{"compound": "zincblende gallium mononitride", "system": "-0.8% biaxial strain in the (001) plane", "method": "Stillinger-Weber (force field)", "cell volume per atom [Å^3/atom]": 11.4, "measured": "unstrained GaN (P63mc): volume 11.52 Å³/atom (diffraction)"}
{"compound": "Cu2HgSnS2Te2", "space_group": "Fmm2", "method": "r2SCAN", "cell volume per atom [Å^3/atom]": 25.6}
{"compound": "ordered Si0.4Ge0.6", "space_group": "R3m", "method": "r2SCAN", "cell volume per atom [Å^3/atom]": 21.6}
{"compound": "Li5H4F", "space_group": "R-3m", "method": "r2SCAN", "cell volume per atom [Å^3/atom]": 8.0}
{"compound": "ordered P2Se0.5S0.5", "space_group": "P-1", "method": "rVV10", "cell volume per atom [Å^3/atom]": 21.7}
{"compound": "A15 Nb3Bi", "method": "PET-OMAD-S (machine-learned potential)", "cell volume per atom [Å^3/atom]": 18.7}
{"compound": "Pd3Cu5", "space_group": "Cmmm", "system": "+1.6% uniaxial strain along [001]", "method": "MEAM (force field)", "cell volume per atom [Å^3/atom]": 12.4}
{"compound": "CaCu2SiS4", "space_group": "I-42m", "system": "+1.6% uniaxial strain along [100]", "method": "HSE06", "cell volume per atom [Å^3/atom]": 20.0}
{"compound": "BaNiCu2", "space_group": "R-3m", "method": "PBEsol", "cell volume per atom [Å^3/atom]": 19.9}
{"compound": "VAuGa2", "space_group": "P4/mmm", "method": "PET-OMat-S (machine-learned potential)", "cell volume per atom [Å^3/atom]": 15.7}
{"compound": "IrPt4", "space_group": "I4/m", "system": "-1% uniaxial strain along [110]", "method": "HSE06", "cell volume per atom [Å^3/atom]": 14.9}
{"compound": "La2MnCoSi6", "space_group": "Amm2", "system": "-1.5% biaxial strain in the (001) plane", "method": "MACE-MPA-0 (machine-learned potential)", "cell volume per atom [Å^3/atom]": 17.0}
{"compound": "VAg", "space_group": "P4/nmm", "system": "at 16 GPa", "method": "revTPSS", "cell volume per atom [Å^3/atom]": 13.9}
{"compound": "InB4P3As2", "space_group": "I-4m2", "method": "GFN1-xTB (tight binding)", "cell volume per atom [Å^3/atom]": 14.6}
{"compound": "Ag2PdPt5", "space_group": "Amm2", "method": "PET-OMAD-S (machine-learned potential)", "cell volume per atom [Å^3/atom]": 15.3}
{"compound": "ordered ZnSe0.5Te0.5", "space_group": "R3m", "system": "+2% biaxial strain in the (0001) plane", "method": "PBEsol", "cell volume per atom [Å^3/atom]": 25.8}
{"compound": "InTaSe4", "space_group": "P2/c", "method": "HSE06", "cell volume per atom [Å^3/atom]": 24.9}
{"compound": "LaIrGaN", "space_group": "P4/nmm", "method": "HSE06", "cell volume per atom [Å^3/atom]": 17.5}
{"compound": "Mg4InSn", "space_group": "P4/mmm", "method": "PET-MAD-S 1.6 (machine-learned potential)", "cell volume per atom [Å^3/atom]": 25.8}
{"compound": "ScBiO4", "space_group": "Cmmm", "method": "PET-OMAD-S (machine-learned potential)", "cell volume per atom [Å^3/atom]": 12.9}
{"compound": "potassium fluoride (KF)", "space_group": "Fm-3m", "method": "PBEsol+D3(BJ)", "cell volume per atom [Å^3/atom]": 17.8, "measured": "volume 19.11 Å³/atom (diffraction)"}
{"compound": "CsBaBi", "space_group": "P4/nmm", "method": "PET-OMAD-S (machine-learned potential)", "cell volume per atom [Å^3/atom]": 53.2}
{"compound": "aluminum(III) oxide (Al2O3)", "space_group": "R3m", "system": "+2.4% biaxial strain in the (10-10) plane", "method": "rigid-ion Morse (force field)", "cell volume per atom [Å^3/atom]": 9.0, "measured": "unstrained Al2O3 (R-3c): volume 8.49 Å³/atom (diffraction)"}
{"compound": "Ru2NiAl3", "space_group": "Cmmm", "method": "r2SCAN", "cell volume per atom [Å^3/atom]": 12.8}